shandite-type Ni3Sn2S2 (R-3m) / DFT-r2SCAN / cell volume per atom: 16.3 Å³ per atom; vs observed: volume = 16.19 Å³/atom (diffraction)